When K2ZnSi2O6 in C222_1, #20 is calculated with a hybrid's calculation of manganese's light (HSE06 ΔSCF on r2SCAN+U's structure, scaled to measurement), the energy of Mn²⁺'s emission is 2.30 eV.